Simulation summary

1. HfZrGe2 in P4/mmm, No. 123: SevenNet-0 (machine-learned potential) (remark: without LO-TO splitting) maximum zone-center phonon frequency (no LO-TO splitting) 236 cm⁻¹
2. RuCoAl2 in Fm-3m, No. 225: GGA-PBEsol (remark: without LO-TO splitting) maximum zone-center phonon frequency (no LO-TO splitting) 357 cm⁻¹
3. Mg2PBr, sheet: RPBE (remark: without LO-TO splitting) maximum zone-center phonon frequency (no LO-TO splitting) 412 cm⁻¹
4. In3GaSe4 in Cm, No. 8, +3.6% uniaxial strain along [010], other dimensions held: PET-OMat-S+D3(BJ) (machine-learned potential) (remark: without LO-TO splitting) maximum zone-center phonon frequency (no LO-TO splitting) 243 cm⁻¹
5. Al2PSb in R3m, No. 160: DFT-LDA (remark: without LO-TO splitting) maximum zone-center phonon frequency (no LO-TO splitting) 423 cm⁻¹
6. tetragonal YOCl in P4/nmm, +2.25% shear strain between [001] and [100]: r²SCAN (remark: without LO-TO splitting) maximum zone-center phonon frequency (no LO-TO splitting) 524 cm⁻¹
7. HfTaO4 in I41/a, No. 88: MACE-MPA-0 (machine-learned potential) (remark: without LO-TO splitting) maximum zone-center phonon frequency (no LO-TO splitting) 662 cm⁻¹
8. FeCoPd2B2 in Fmm2, No. 42: PET-OMat-S (machine-learned potential) (remark: without LO-TO splitting) maximum zone-center phonon frequency (no LO-TO splitting) 440 cm⁻¹
9. CoRhAl4 in R-3m, No. 166: PET-OMat-S (machine-learned potential) (remark: without LO-TO splitting) maximum zone-center phonon frequency (no LO-TO splitting) 305 cm⁻¹
10. Hf2ZrS6 in R-3, No. 148, +2% biaxial strain in the (0001) plane, other dimensions held: vdW-DF-cx (remark: without LO-TO splitting) maximum zone-center phonon frequency (no LO-TO splitting) 318 cm⁻¹
11. Pd2Au in Immm, No. 71, +4.5% shear strain between [100] and [010]: GGA-PBEsol (remark: without LO-TO splitting) maximum zone-center phonon frequency (no LO-TO splitting) 189 cm⁻¹
12. Fe3Pt2Ni7 in Pmmm: EAM (force field) (remark: without LO-TO splitting) maximum zone-center phonon frequency (no LO-TO splitting) 300 cm⁻¹
13. γ-stannous fluoride: GGA-PBEsol (remark: without LO-TO splitting) maximum zone-center phonon frequency (no LO-TO splitting) 413 cm⁻¹
14. ilmenite-type lithium niobate: SevenNet-0+D3(BJ) (machine-learned potential) (remark: without LO-TO splitting) maximum zone-center phonon frequency (no LO-TO splitting) 765 cm⁻¹ [expt.: highest zone-centre phonon = 738 cm⁻¹ (powder, Raman scattering)]
15. Na3CuBr4 in P-43m: GGA-PBE (remark: without LO-TO splitting) maximum zone-center phonon frequency (no LO-TO splitting) 172 cm⁻¹
16. TaSbO5 in Pm, No. 6: MACE-MPA-0 (machine-learned potential) (remark: doubtful; without LO-TO splitting) maximum zone-center phonon frequency (no LO-TO splitting) 854 cm⁻¹
17. Sr2Pb2As3Cl3 in Cm, No. 8: MACE-MPA-0 (machine-learned potential) (remark: without LO-TO splitting) maximum zone-center phonon frequency (no LO-TO splitting) 197 cm⁻¹
18. cubic tin telluride, -2% biaxial strain in the (110) plane: PET-MAD-S 1.6 (machine-learned potential) (remark: without LO-TO splitting) maximum zone-center phonon frequency (no LO-TO splitting) 44 cm⁻¹ [expt.: unstrained SnTe (rock salt, Fm-3m): zone-centre TO phonon = 3.2 meV (4 K)]
19. Ti3CN2 in P-3m1: GGA-PBE (remark: without LO-TO splitting) maximum zone-center phonon frequency (no LO-TO splitting) 642 cm⁻¹
20. hexagonal mercuric oxide, +1.5% biaxial strain in the (0001) plane: MACE-MPA-0+D3(BJ) (machine-learned potential) (remark: without LO-TO splitting) maximum zone-center phonon frequency (no LO-TO splitting) 555 cm⁻¹
21. Mg3ZnO4 in P4/mmm, No. 123: rigid-ion Morse (force field) (remark: without LO-TO splitting) maximum zone-center phonon frequency (no LO-TO splitting) 668 cm⁻¹
22. AuAlMo2O8 in P2, No. 3: PET-MAD-S 1.6 (machine-learned potential) (remark: without LO-TO splitting) maximum zone-center phonon frequency (no LO-TO splitting) 815 cm⁻¹
23. TlScZr2O6 in Amm2, No. 38: MACE-MPA-0 (machine-learned potential) (remark: without LO-TO splitting) maximum zone-center phonon frequency (no LO-TO splitting) 767 cm⁻¹
24. Mg4S2TeSe in P-4m2, No. 115: PET-OMat-S (machine-learned potential) (remark: without LO-TO splitting) maximum zone-center phonon frequency (no LO-TO splitting) 355 cm⁻¹